Calculated properties

Mg<sub>2</sub>ZnTe<sub>3</sub> in I-4m2 by PBEsol → volume per atom 31.5 Å3/atom
PTO in P4mm, (001) plane strained biaxially by +0.75% by PBE (remark: doubtful: it relaxed to a cell whose proportions differ from the given one's by over 8%) → volume per atom 14.1 Å3/atom [experimental value: unstrained PbTiO3 (P4mm): volume 12.67 Å³/atom (158 K, diffraction)]
ruthenium aluminide in P-6m2 by LDA → volume per atom 13.4 Å3/atom [experimental value: RuAl (Pm-3m): volume 13.39 Å³/atom (diffraction)]
GaAlAs2 in R-3m by LAK → volume per atom 19.2 Å3/atom
NiSi2 in Fm-3m, at 20 GPa by PBE → volume per atom 12.1 Å3/atom [experimental value: NiSi2 (Fm-3m) at ambient pressure: volume 13.17 Å³/atom (diffraction)]
L10 AuCu in P4/mmm by PET-OMAD-S (machine-learned potential) → volume per atom 14.2 Å3/atom [experimental value: volume 14.39 Å³/atom (diffraction)]
TaNbRu2 in P4/mmm by PET-OMAD-S (machine-learned potential) → volume per atom 15.6 Å3/atom
rutile-type ruthenium(IV) oxide by r2SCAN → volume per atom 10.4 Å3/atom [experimental value: volume 10.45 Å³/atom (diffraction)]